DFT results

Hf2ZrSe4Te2 in C2/m by DFT-PBE → DOS near EF (about ±0.2 eV) 0.162 states/eV per atom
SnGeTe2 in P4/mmm, +3% biaxial strain in the (001) plane by SCAN → volume 30.7 Å3/atom
Ti3VSi4 in #6 by DFT (LDA) → DOS near EF (about ±0.2 eV) 0.550 states/eV per atom
WMo2N3 in C2/m, +2% biaxial strain in the (001) plane by PET-MAD-S 1.6 (machine-learned potential) → energy difference ΔE with respect to the unstrained lattice 12.25 meV atom⁻¹, average in-plane stress (σxx + σyy)/2 (tensile > 0) 9.517 GPa
YScGaN3 in #8, under biaxial strain of -1% in the (001) plane by DFT-PBEsol → reciprocal of the direction-averaged inverse hole effective mass 0.353 m_e, energy difference ΔE with respect to the unstrained lattice 2.978 meV atom⁻¹, average in-plane stress (σxx + σyy)/2 (tensile > 0) -3.910 GPa
MgZn2O3 in #156, at 4 GPa by DFT-PBE → calculated min. direct gap 1.285 eV; vs experiment: MgZn2O3 (alloy, P63mc): band gap = 3.99 eV (film, optical transmission)
Ta2AlC MAX phase in P63/mmc by DFT-PBEsol → E_form -0.58 eV per atom
MnFePd6 in #123, +1.5% biaxial strain parallel to (001), zero out-of-plane strain by DFT-PBEsol → DOS near EF (about ±0.2 eV) 0.735 states/eV per atom, electron spin polarization in an energy window around EF -17.26 %, largest single-site spin moment (m_max) 3.845 μ_B, average in-plane stress (σxx + σyy)/2 (tensile > 0) 5.715 GPa
zinc-blende cadmium monoxide, +1.5% biaxial strain parallel to (001), zero out-of-plane strain by DFT-PBEsol (remark: without LO-TO splitting) → highest optical phonon frequency at Γ 319 cm⁻¹; vs experiment: unstrained CdO (rocksalt, Fm-3m): highest zone-centre phonon = 262 cm⁻¹ (infrared measurements)
silicon(IV) oxide (SiO2) in #180, under biaxial strain of -0.75% in the (10-10) plane by Tersoff (force field) → energy difference ΔE with respect to the unstrained lattice 0.757 meV atom⁻¹, average in-plane stress (σxx + σyy)/2 (tensile > 0) -1.132 GPa
GeSi7 in Cmm2, at 3 GPa by DFT-PBE → volume 21.3 Å3/atom
GaAlBN3 in P3m1, at 5 GPa by DFT-HSE06 → calculated energy band gap 4.11 eV
Sr2SnHfO6 in #123 by DFT-PBE (remark: doubtful) → calculated energy band gap 2.40 eV
CrRuCN in R3m, on the lattice of CrMoCN by DFT-PBE → average nearest-neighbor distance ⟨dNN⟩ 1.988 angstrom, average Ru-site bond length (6 nearest neighbors) 2.199 angstrom
SnSi5C2Ge4 in Pm by DFT-PBEsol → unit-cell edge length a 7.405 angstrom, b 3.055 angstrom, cell parameter along the c axis 9.388 angstrom, mass density 4.498 g/cm³, average nearest-neighbor distance ⟨dNN⟩ 2.159 angstrom, conventional unit-cell parameter β 94.25 °
SnCdO2 in #99 by r2SCAN+rVV10 → volume 16.5 Å3/atom